{"compound": "Li4Au2GaAs", "space_group": "Cm", "method": "PBEsol", "mean atomic volume [A^3/atom]": 14.7}
{"compound": "molybdenum chromium nitride Mo₂CrN₃", "space_group": "P6̄m2, hexagonal", "method": "LDA", "remark": "doubtful: it includes the strain energy of another functional's geometry", "E_f [eV atom⁻¹]": -0.99}
{"compound": "magnesium zinc oxide Mg₂ZnO₃", "space_group": "P3̄m1, trigonal", "system": "copper incorporated on the magnesium sublattice (site 3 of 3), 1/16 substitution", "method": "r²SCAN", "net spin magnetisation per cell [Bohr magnetons]": 1, "maximum atom-resolved spin moment [Bohr magnetons]": 0.620}
{"compound": "TaMoN2", "space_group": "P3m1", "system": "neutral H interstitial, 32-atom cell", "method": "PBEsol", "N(E) within ~0.4 eV of E_F [states/eV per atom]": 0.371}
{"compound": "lead zinc oxide PbZnO₂", "space_group": "P4/nmm, tetragonal", "system": "aluminum incorporated on the zinc sublattice, with 25% aluminum and +2% equibiaxial strain parallel to (001) in the ordered crystal's frame", "method": "revPBE", "calculated largest E_g near the Fermi energy [eV]": 0.338, "calculated E_LUMO − E_HOMO [eV]": 0.000}
{"compound": "SnGe₂SeTe₂ (010) surface", "space_group": "Cm, monoclinic", "system": "6.3 Å thick film", "method": "PW91", "E_vac − E_VBM [eV]": 4.86}
{"compound": "ordered Mg₀.₅Zn₀.₅O", "space_group": "Cm, monoclinic", "method": "MACE-MPA-0 (machine-learned potential)", "mean atomic volume [A^3/atom]": 12.3}
{"compound": "Ga2NAs", "space_group": "P3m1", "system": "(11-20) surface, 9.0 Å film", "method": "r²SCAN", "remark": "doubtful: it includes the strain energy of another functional's geometry", "E_surf [J/m2]": 0.06}
{"compound": "ordered Mg₀.₆Zn₀.₄O (100) surface", "space_group": "C2/m, monoclinic", "system": "4.4 Å thick film", "method": "PBE", "E_surf [J/m2]": 2.27}
{"compound": "ordered CdS₀.₇₅Se₀.₂₅", "space_group": "R3m, rhombohedral", "system": "nitrogen incorporated on the sulfur sublattice (site 3 of 3), 1/12 substitution", "method": "PBE", "calculated E_LUMO − E_HOMO [eV]": 0.000}
{"compound": "InGaSbBi (112̄0) surface", "space_group": "R3m, rhombohedral", "system": "4.5 Å thick film", "method": "PBEsol", "mean distance to the closest neighbouring atom [angstrom]": 2.697, "film thickness measured between the outermost atomic centers [angstrom]": 3.219, "shortest interatomic distance [angstrom]": 2.611}
{"compound": "ordered Si₀.₅Ge₀.₅O₂", "space_group": "C222₁, orthorhombic", "method": "PBEsol", "mean atomic volume [A^3/atom]": 14.6}
{"compound": "GeBrI", "space_group": "P3m1, trigonal", "system": "nanosheet, 3L", "method": "LDA", "cleaving energy [J/m2]": 0.18}
{"compound": "ordered Sn₀.₅Ge₀.₅O₂ (001) surface", "space_group": "I4₁/a, tetragonal", "system": "10.9 Å thick film", "method": "PBEsol+D3", "E_vac − E_VBM [eV]": 7.72}
{"compound": "Si₅CGe₄ (100) surface", "space_group": "Imm2, orthorhombic", "system": "7.5 Å thick film", "method": "r²SCAN", "E_vac − E_CBM [eV]": 4.87}
{"compound": "ordered Ga₀.₂₅Al₀.₇₅N (010) surface", "space_group": "Cm, monoclinic", "system": "4.7 Å thick film", "method": "MACE-MPA-0 (machine-learned potential)", "E_surf [J/m2]": 2.06}
{"compound": "GeSi₅", "space_group": "P1̄, triclinic", "system": "neutral native silicon interstitial, 24 atoms/cell", "method": "PBE", "maximum atomic displacement in the host lattice [angstrom]": 1.465}
{"compound": "tetragonal WSi2", "space_group": "I4/mmm", "system": "(001) surface, 15.7 Å film", "method": "PBE", "work function Φ [eV]": 4.50, "measured": "WSi2 (I4/mmm): work function = 4.7 eV (approximate mid-value of reported values)"}
{"compound": "ordered Zn₀.₅Cd₀.₅Se", "space_group": "P3m1, trigonal", "system": "aluminum incorporated on the zinc sublattice (site 1 of 2), 1/8 substitution", "method": "PBE", "remark": "doubtful", "substitution energy E_sub [eV]": 0.54}
{"compound": "intermetallic TiTaAl₆", "space_group": "C2/m, monoclinic", "method": "PBEsol", "E_f [eV atom⁻¹]": -0.37}
{"compound": "scheelite-type AgO₄I (001) surface", "system": "8.8 Å thick film", "method": "PBEsol", "mean distance to the closest neighbouring atom [angstrom]": 1.899, "film thickness measured between the outermost atomic centers [angstrom]": 7.926, "shortest interatomic distance [angstrom]": 1.791}
{"compound": "PbFCl (112̄0) surface", "space_group": "P6₃/mmc, hexagonal", "system": "8.5 Å thick film", "method": "PBE", "E_vac − E_VBM [eV]": 6.84}
{"compound": "intermetallic Y₅Ru₂ (001) surface", "space_group": "C2/c, monoclinic", "system": "10.7 Å thick film", "method": "PBE", "work function Φ [eV]": 2.62}
{"compound": "ordered W₀.₅Mo₀.₅HfSe₄", "space_group": "Pmm2, orthorhombic", "method": "SCAN", "N(E) within ~0.4 eV of E_F [states/eV per atom]": 0.463}
{"compound": "α-quartz SiO2", "space_group": "P3221", "system": "(0001) surface, 7.4 Å film", "method": "PBE+D3(BJ)", "calculated direct band gap [eV]": 3.458, "measured": "bulk SiO2 (P42/mnm): optical gap = 8.75 eV (single crystal, 290 K, optical absorption threshold)"}
{"compound": "CoNiGeSi (100) surface", "space_group": "P2₁, monoclinic", "system": "4.6 Å thick film", "method": "PBE", "mean distance to the closest neighbouring atom [angstrom]": 2.285, "film thickness measured between the outermost atomic centers [angstrom]": 2.693, "shortest interatomic distance [angstrom]": 2.278}
{"compound": "trigermanium tetranitride", "space_group": "I4̄3d, cubic", "system": "sulfur incorporated on the nitrogen sublattice, 1/16 substitution", "method": "PBE+D3", "remark": "doubtful: it includes the strain energy of another functional's geometry", "substitution energy E_sub [eV]": 2.41}
{"compound": "GeSi₂O₆", "space_group": "C222, orthorhombic", "method": "rSCAN", "calculated VBM–CBM gap [eV]": 5.06}
{"compound": "carborundum (101̄0) surface", "space_group": "P6₃/mmc, hexagonal", "system": "9.9 Å thick film", "method": "PBEsol", "remark": "doubtful: it includes the strain energy of another functional's geometry", "E_surf [J/m2]": 3.29, "measured": "SiC (hexagonal, P63mc): mean surface energy = 3 J/m²"}
{"compound": "Pd2AuCu3Sn6", "space_group": "R3", "method": "PET-MAD-S 1.6 (machine-learned potential)", "bulk modulus B [GPa]": 88}
{"compound": "ordered Sc₀.₅Al₀.₅N", "space_group": "Pna2₁, orthorhombic", "system": "neutral nitrogen vacancy (site 1 of 2), 32 atoms/cell", "method": "r²SCAN", "mean outward displacement of first-shell atoms from the defect site [angstrom]": -0.041, "maximum atomic displacement in the host lattice [angstrom]": 0.092}
{"compound": "cadmium tin oxide CdSn₅O₆", "space_group": "Pmm2, orthorhombic", "system": "nitrogen incorporated on the oxygen sublattice (site 2 of 4), 16.7% N substitution", "method": "r2SCAN+rVV10", "N(E) within ~0.4 eV of E_F [states/eV per atom]": 0.130}